Calculated properties

r²SCAN predicts that MgZnSiO4 in Cm has a formation energy per atom of -2.50 eV/atom.

r²SCAN gives Sc3MnAl3Si2 in P31m (remark: not the ground state) a near-Fermi-level density of states (DOS, window half-width ≈ 0.4 eV) of 0.475 states/eV per atom, a spin polarization P close to the Fermi level of -34.58 % and a largest local magnetic moment (spin contribution) of 2.665 Bohr magnetons.

PET-OMAD-S (machine-learned potential) gives Y3CuAl3Si2 in P-62m a c44 of 78.68 GPa, a Poisson's ratio (Hill) of 0.240, an isotropic aggregate V_P of 5.886 km s⁻¹, a transverse acoustic velocity v_T in polycrystalline form of 3.444 km s⁻¹ and a Debye temperature derived from elastic moduli of 428.8 K.

optB88-vdW gives V_Pt⁰ (4-fold site) in Y2Pt3CuGe4 in P-4m2 (30-atom cell, chemical potentials of the pure elements) (remark: doubtful: it includes the strain energy of another functional's geometry) a defect formation enthalpy ΔH_f of 1.41 eV.

rSCAN gives Pb_Mo in B2 MoW (Pb doping level: 25%) a near-Fermi-level density of states (DOS, window half-width ≈ 0.4 eV) of 0.840 states/eV per atom.

Experimentally, bulk ScVO4 (I41/amd) has an optical gap of 3.49 eV (77 K, lowest band of the luminescence excitation spectrum). BLYP predicts that a (110)-oriented surface of zircon-type ScVO4 in I4_1/amd (7.2 Å thick) has a calculated smallest direct gap of 2.536 eV.

PBEsol gives a (10-10)-oriented surface of Sr2PtIn6 in P-3m1 (11.4 Å thick) (remark: doubtful) a near-Fermi-level density of states (DOS, window half-width ≈ 0.2 eV) of 0.488 states/eV per atom.

PBEsol predicts that a (001)-oriented surface of PbTe2 in Pnnm (7.1 Å thick) has a surface energy of 0.29 J/m2.

PBEsol predicts that a neutral H interstitial in NbWMo2 in P4/mmm (32-atom cell, from the pure elements) has a defect formation enthalpy ΔH_f of 0.20 eV.

HSE06 gives a (110)-oriented surface of Hf4NbC2N3 in I4mm (9.0 Å thick) a work function φ of 2.41 eV.

PBEsol gives Cr_N⁰ in Cr3N in P312 (24-atom simulation cell) a near-Fermi-level density of states (DOS, window half-width ≈ 0.4 eV) of 0.968 states/eV per atom.

optB88-vdW gives V_Nb⁰ in Ti2NbB4 in Immm (35-atom cell, chemical potentials of the pure elements) (remark: doubtful: it includes the strain energy of another functional's geometry) a defect formation enthalpy ΔH_f of 4.84 eV.

r²SCAN gives La4Zn2O in I4/mmm a formation energy per atom of -1.04 eV/atom.

WC gives a (001)-oriented surface of Nb6Mo5Mn in Immm (13.4 Å thick) (remark: doubtful: it includes the strain energy of another functional's geometry) a surface energy of 2.96 J/m2.

HSE06 gives a (101)-oriented surface of Zr3Fe2Au in P4/mmm (8.9 Å thick) (remark: doubtful: it includes the strain energy of another functional's geometry) a surface energy of 2.17 J/m2.

PBEsol+DMFT predicts that a (10-11)-oriented surface of Rh2Co3 in R-3m (4.5 Å thick) has a maximum PM-phase persistent d-shell moment of 1.461 Bohr magnetons, a largest instantaneous d-shell magnetic moment of 1.843 Bohr magnetons and a quasiparticle mass enhancement of 2.902.

HSE06 gives V_Co⁰ in Hf3Co4Si4 in Immm (33-atom cell, chemical potentials of the pure elements) (remark: doubtful: it includes the strain energy of another functional's geometry) a defect formation enthalpy ΔH_f of 1.37 eV.

r²SCAN predicts that Mg4Pt2Ag in R-3m has a near-Fermi-level density of states (DOS, window half-width ≈ 0.2 eV) of 0.338 states/eV per atom.

PET-OMat-S (machine-learned potential) predicts that a (010)-oriented surface of Au5Cu in Amm2 (8.5 Å thick) has a surface energy of 0.89 J/m2.

LDA gives Zr_Mo in α-MoB2 in P6/mmm (Zr doping level: 25%) a near-Fermi-level density of states (DOS, window half-width ≈ 0.4 eV) of 0.391 states/eV per atom.

MGGAC predicts that a (10-10)-oriented surface of Y3RhIn2Al3 in P-62m (6.2 Å thick) (remark: doubtful) has a near-Fermi-level density of states (DOS, window half-width ≈ 0.2 eV) of 0.803 states/eV per atom.

PBEsol predicts that Cd4SiGeSe8 in Amm2 has an average electron effective mass of 0.17 m0.

MACE-MPA-0 (machine-learned potential) gives the (0001) surface of Ta2Co3Au2 in R-3m (13.3 Å film) a surface energy of 1.18 J/m2.

r²SCAN predicts that Y3In3Se5S in Cm has a directional harmonic mean hole mass ⟨1/m_h*⟩⁻¹ of 0.286 m0, a highest zone-center phonon frequency of the computed cell of 237.6 cm^-1 and an enthalpy of mixing ΔH_mix from the R3m end members YInSe2 and YInS2 of -0.922 meV atom⁻¹.